| crystal | symmetry | case | theory | remark | result | experiment |
|---|---|---|---|---|---|---|
| Sc2CF2 | R-3m | +1.5% biaxial strain in the (0001) plane | optB88-vdW | - | calculated smallest direct gap 1.520 eV | - |
| YHBrI | P63mc, #186 | -1% uniaxial strain along [0001] | RS-DDH | - | calculated smallest direct gap 4.777 eV | - |
| aurous bromide | Cmme, #67 | - | DD-RSH-CAM | - | calculated smallest direct gap 3.430 eV | - |
| cesium indium iodide (CsInI2) | R-3m, #166 | - | mBEEF | - | calculated smallest direct gap 3.313 eV | - |
| Rb3K3Hg3Te2Se | Imm2, #44 | at 4 GPa | M08-HX | - | calculated smallest direct gap 4.633 eV | - |
| Cs2KRbAu2P2 | Pm, #6 | - | hybrid DFT (HSE06) | - | calculated smallest direct gap 1.451 eV | - |
| tetragonal zirconium(IV) oxide | - | -1% uniaxial strain along [001] | HSE12 | - | calculated smallest direct gap 6.285 eV | ZrO2 (tetragonal, P42/nmc): smallest direct gap = 5.87 eV (film, nanostructure, 5 nm layers in Al2O3 nanolaminate, Al2O3 absorption subtracted, optical transmission and reflection) |
| tetradymite (Bi2Te2S) | - | - | evGW0@r2SCAN | - | calculated smallest direct gap 0.743 eV | band gap = 0.22 eV (polycrystal, from the Seebeck coefficient against temperature) |
| silver gold gallium selenide (AgAuGa2Se4) | I-4, #82 | - | hybrid DFT (HSE06) | - | calculated smallest direct gap 0.787 eV; hole mass (harmonic mean over directions) 0.207 m_e | - |
| BSe | P-3m1 | - | PBEsol+D3(BJ) | - | calculated smallest direct gap 2.788 eV | - |
| TaNO | C2/m | - | hybrid DFT (HSE06) | - | calculated smallest direct gap 3.597 eV | smallest direct gap = 2.59 eV (powder, optical) |
| In4AlAs2Sb3 | Imm2, #44 | - | hybrid DFT (HSE06) | - | calculated smallest direct gap 0.415 eV; hole mass (harmonic mean over directions) 0.073 m_e | - |
| strontium magnesium antimonide (Sr2MgSb2) | Cmc21, #36 | -2.4% uniaxial strain along [001] | r2SCAN+SOC | - | calculated smallest direct gap 1.239 eV | - |
| Cs2PbCl2At2 | I4/mmm | -1% uniaxial strain along [110] | B3LYP | - | calculated smallest direct gap 3.485 eV | - |
| BeZnSn2P2As2 | P1, #1 | on the lattice of BeZnGe2P2As2 | hybrid DFT (HSE06) | - | calculated smallest direct gap 1.328 eV | - |
| CsClF6 | R-3, #148 | - | PBE0-1/3 | - | calculated smallest direct gap 6.261 eV | - |
| Ag2SiSe3 | P21/c | -3.6% uniaxial strain along [010], other dimensions held | DFT (PBEsol) | - | calculated smallest direct gap 0.767 eV | - |
| lanthanum silver cadmium antimonide (LaAgCdSb2) | P3m1, #156 | at 2 GPa | MN15-L | doubtful: the gap is so narrow that the bands may be crossed or inverted | calculated smallest direct gap 0.699 eV | - |
| ordered BaS0.5Se0.5 | R-3m, #166 | -0.8% uniaxial strain along [0001] | TPSS | - | calculated smallest direct gap 2.322 eV | - |
| indium gallium nitride (In4Ga3N7) | R3m, #160 | - | HISS | - | calculated smallest direct gap 1.745 eV | - |
| orthorhombic LaScO3 | Pnma | +1.6% biaxial strain in the (001) plane | hybrid DFT (HSE06) | - | calculated smallest direct gap 5.920 eV; energy relative to the unstrained cell 5.657 meV/atom; mean in-plane stress, positive in tension 4.187 GPa | unstrained LaScO3 (Pnma): band gap = 6.0 eV (onset of optical conductivity) |
| LuHAt2 | P63/mmc, #194 | at 2 GPa | HSE06+D3 | - | calculated smallest direct gap 3.464 eV | - |
| MgCdSnS3 | P3m1 | +0.5% biaxial strain in the (11-20) plane | DFT-LDA | - | calculated smallest direct gap 1.052 eV | - |
| K2PbSe2O8 | R-3m | -2.4% biaxial strain in the (11-20) plane | DFT (PBEsol) | - | calculated smallest direct gap 3.923 eV | - |
| Zr3TiS8 | R-3m | at 4 GPa | HSE06+D3(BJ) | - | calculated smallest direct gap 0.732 eV | - |
| AgMg2GaO4 | I-42m | - | DD-PBE0 | - | calculated smallest direct gap 3.829 eV | - |
| MgZn5S3Se3 | P3m1, #156 | on the lattice of CdZn5S3Se3 | hybrid DFT (HSE06) | - | calculated smallest direct gap 2.534 eV | - |
| mercury(II) metavanadate | C2/m, #12 | - | DFT (PBEsol) | - | calculated smallest direct gap 2.508 eV | - |
| beta-YPS | C2/m, #12 | +1.5% biaxial strain in the (100) plane | hybrid DFT (HSE06) | - | calculated smallest direct gap 6.565 eV | - |
| lithium iodate | P63, #173 | at 5 GPa | RS-DDH | - | calculated smallest direct gap 5.642 eV | - |
| niobium cobalt silicide (NbCoSi) | F-43m, #216 | - | DD-RSH-CAM | - | calculated smallest direct gap 1.526 eV | - |
| ordered In0.5Al0.5N | P-4m2, #115 | at 6 GPa | HSE06@PBE | - | calculated smallest direct gap 2.432 eV | In0.5Al0.5N (alloy, wurtzite, P63mc): optical gap = 2.56 eV (film, sputtered on sapphire, degenerate n-type 10^20-10^21 cm-3, Burstein-Moss shifted) |